Computed values

In the lab, unstrained BaTiO3 (P4mm) shows a volume of 12.86 Å³/atom (diffraction). Within RPBE, tetragonal perovskite BTO ((001) biaxial strain, ε = -2.4%) is found to have a volume per atom of 14.3 Å³/atom.
Ba2SrTi3O9 [P4mm] was studied in revPBE, where its volume per atom equals 13.4 Å³/atom.
In the lab, Ga2AlN3 (alloy, P63mc) shows a band gap of 4.09 eV (film, photoluminescence peak). Within GW (G0W0 from PBEsol), Ga2AlN3 [P3m1] (+1.5% uniaxial strain along [11-20]) is found to have a calculated bandgap energy of 3.72 eV.
Ga3InN4 [P-43m] was studied in GFN1-xTB (tight binding), where its isotropic shear modulus μ (Hill approximation) equals 45.85 GPa, its E_VRH equals 118.2 GPa, its elastic stiffness coefficient c11 equals 135.7 GPa, its elastic stiffness coefficient c12 equals 72.05 GPa, its elastic stiffness coefficient c44 equals 58.57 GPa and its Poisson's ratio from the Hill-averaged bulk and shear moduli equals 0.289.
Nb2Se5 [I4/mmm] (pressurized to 3 GPa) was studied in SevenNet-0 (machine-learned potential), where its volume per atom equals 38.3 Å³/atom.
Within PBE, HfSiGe2 [R3m] is found to have a mean Fermi velocity ⟨v_F⟩ of 2.046 10⁵ m/s.
When W (Im-3m) is measured, the plasma energy is 6.4 eV. When W (Im-3m) is measured, the product of resistivity and mean free path is 10.1 10⁻¹⁶ Ω m² (film, by Fuchs' model, Fuchs-Sondheimer fit of resistivity against thickness). Within rev-vdW-DF2, tungsten is found to have an average DOS within approximately ±0.2 eV of the Fermi level of 0.452 states/eV per atom, a mean Fermi velocity ⟨v_F⟩ of 8.247 10⁵ m/s, a directionally averaged bare plasma frequency of 7.778 eV and a mean ρ_0 × λ over crystal directions of 7.954 10⁻¹⁶ Ω m².
As measured, NbC (Fm-3m) has a density of 7.82 g/cm³ (cubic, 298 K) and a = 4.47 Å (face centered cubic). Within PBEsol, rock-salt NbC [Fm-3m] is found to have a ρ of 7.926 g/cm^3, a mean NN distance of 2.223 Å, a length of lattice vector a of 4.447 Å and a ⟨d_NN⟩ (Nb site, 6-fold coordination) of 2.223 Å.
Within r2SCAN, α-tin ((001) biaxial strain, ε = -0.75%) is found to have an average DOS within approximately ±0.2 eV of the Fermi level of 0.029 states/eV per atom, an energy relative to the unstrained structure of 0.875 meV/atom and an average in-plane normal stress (+ tensile, − compressive) of -0.524 GPa.
SbAsP2 [P1] was studied in LDA (remark: without LO-TO splitting), where its ω_max(Γ) equals 331 cm^-1.
Nb4CN3 [Cm] was studied in PBE+rVV10L, where its calculated bandgap energy equals 0.00 eV.
InGaAl2N4 [P-4m2] was studied in r2SCAN, where its volume per atom equals 11.8 Å³/atom.
Within PET-OMat-S (machine-learned potential), defect chalcopyrite HgAl2S4 is found to have a ΔE_f of -0.83 eV per atom.
Na3BrI2 [P-3m1] was studied in PET-OMAD-S (machine-learned potential), where its volume per atom equals 30.6 Å³/atom.
Measurements on unstrained ZnSnO3 (R-3) find an optical gap of 3.7 eV (at an unstated temperature, by optical absorption). Within HSE06, zinc metastannate [Pnma] (with the lattice vectors of CdSnO3) is found to have a calculated minimum direct band gap of 2.619 eV.
Within LAK, MgBa2TeO6 [Fm-3m] is found to have an average electron effective mass of 0.37 m_e.
Within PBEsol, SrZn2 [Imma] (on the lattice of LaZn2) is found to have a mean NN distance of 2.769 Å and a ⟨d_NN⟩ (Sr site, 16-fold coordination) of 3.366 Å.
InGa2PBi2 [P3m1] was studied in SCAN, where its average DOS within approximately ±0.2 eV of the Fermi level equals 0.155 states/eV per atom.
A nanosheet of Sn2SSe3 was studied in PBE+D3(BJ), where its CBM depth below vacuum equals 5.20 eV.
simple cubic bismuth was studied in RPBE (remark: doubtful), where its mean Fermi velocity ⟨v_F⟩ equals 15.59 10⁵ m/s.
Within PBE, Ta3Al5 [Pmmm] (-1% biaxial strain in the (001) plane) is found to have a volume per atom of 16.2 Å³/atom.
Within PBE, AgLiTa2O6 [Cmmm] (at 3 GPa) is found to have a length of lattice vector a of 7.731 Å, a b-axis lattice constant of 7.774 Å, a c-axis lattice parameter of 3.960 Å, a ρ of 7.993 g/cm^3, a mean NN distance of 2.083 Å and a shortest center-to-vertex distance in the Ag coordination polyhedron of 2.482 Å.
Within r2SCAN, a nanosheet of Ba3ICl5 (remark: doubtful) is found to have an IP of 7.41 eV.
Cu2InAlS4 [I-4] ((001) biaxial strain, ε = -2%) was studied in PBE, where its calculated minimum direct band gap equals 0.749 eV.
HfTa3Si4 [Pmmm] was studied in PBE, where its average DOS within approximately ±0.2 eV of the Fermi level equals 0.418 states/eV per atom.
Within PBEsol, Hf3ZrN4 [Cmmm] ((001) biaxial strain, ε = -0.75%) is found to have a distance from nitrogen to the furthest atom in its first coordination sphere of 2.280 Å and a (001) out-of-plane strain of 0.554 %.
BaSrZr2O6 [Amm2] (-2.4% strain applied along the [001] axis) was studied in rigid-ion Morse (force field), where its volume per atom equals 14.4 Å³/atom.
Within r2SCAN, MgCdHfGeO6 [R3] is found to have a ΔE_f of -2.57 eV per atom.
La3AlO6 [R-3] (with the lattice vectors of La3ScO6) was studied in PBE, where its mean NN distance equals 2.178 Å and its ⟨d_NN⟩ (Al site, 6-fold coordination) equals 2.067 Å.
HgZn5Te6 [Pm] was studied in LDA, where its volume per atom equals 29.0 Å³/atom.
Within PBE, Fe2CoNi [P2/m] ((100) biaxial strain, ε = -2.4%) is found to have an average DOS within approximately ±0.2 eV of the Fermi level of 0.958 states/eV per atom, a spin polarization near E_F of -66.70 %, a largest local magnetic moment (spin contribution) of 2.579 μ_B, an energy relative to the unstrained structure of 18.51 meV/atom and an average in-plane normal stress (+ tensile, − compressive) of -10.96 GPa.
InAl3P2Sb2 [Pm] was studied in r2SCAN+D3(BJ), where its hole conductivity effective mass (directional harmonic mean) equals 0.214 m_e.